DFT results

crystal, symmetry, system, method, remark, result, experimental value
chromium molybdenum nitride (CrMoN2), "P-3m1, no. 164", under biaxial strain of -0.75% in the (11-20) plane, optB88-vdW, doubtful, DOS near E_F (about ±0.2 eV) 0.666 states/eV per atom; Fermi-surface average of v_F 4.413 10⁵ m/s, -
CoNi3Si4, R3, -, WC, -, DOS near E_F (about ±0.2 eV) 0.308 states/eV per atom, -
Cu2SiPAs, "P4mm, no. 99", -, SCAN, doubtful, DOS near E_F (about ±0.2 eV) 0.296 states/eV per atom, -
Li-Ag compound Li3Ag2, "P4/mmm, no. 123", -, PBEsol, -, DOS near E_F (about ±0.2 eV) 0.320 states/eV per atom, -
BaPd2PAs, P4/mmm, "+3% biaxial strain in the (001) plane, other dimensions held", PBEsol, doubtful, DOS near E_F (about ±0.2 eV) 0.333 states/eV per atom, -
titanium hafnium silicide (TiHfSi), "P63/mmc, no. 194", "+2.4% equibiaxial strain in (0001), other strain components zero", LDA, doubtful, DOS near E_F (about ±0.2 eV) 0.413 states/eV per atom, -
Ag-Cu-Sn compound Ag5CuSn2, "Pm, no. 6", uniaxially strained by -1% along [100], PBE, -, DOS near E_F (about ±0.2 eV) 0.249 states/eV per atom, -
PtGe, P63mc, -, LDA, -, DOS near E_F (about ±0.2 eV) 0.410 states/eV per atom; Fermi-surface average of v_F 3.985 10⁵ m/s; relative energy vs. the Pnma polymorph 301.4 meV atom⁻¹, -
HgCuH2O2, P-4m2, -, MS2, -, DOS near E_F (about ±0.2 eV) 0.173 states/eV per atom, -
fcc indium, -, -, PBE, -, DOS near E_F (about ±0.2 eV) 0.475 states/eV per atom; Fermi-surface average of v_F 13.90 10⁵ m/s, -
TiGeSi, "Fdd2, no. 43", uniaxially strained by +1.5% along [010], PBE, -, DOS near E_F (about ±0.2 eV) 0.378 states/eV per atom, -
Co3Sn2S2, R-3m, -1% biaxial strain in the (11-20) plane, PBEsol, -, "DOS near E_F (about ±0.2 eV) 0.478 states/eV per atom; spin polarization around the Fermi energy 36.72 %; largest atomic spin magnetic moment 0.334 Bohr magnetons; strain energy per atom 2.365 meV atom⁻¹; average in-plane normal stress (+ tensile, − compressive) -2.386 GPa", "unstrained Co3Sn2S2 (rhombohedral shandite, R-3m): ordered moment 0.28 μB (single crystal, for Co, 8 K, elastic neutron scattering)"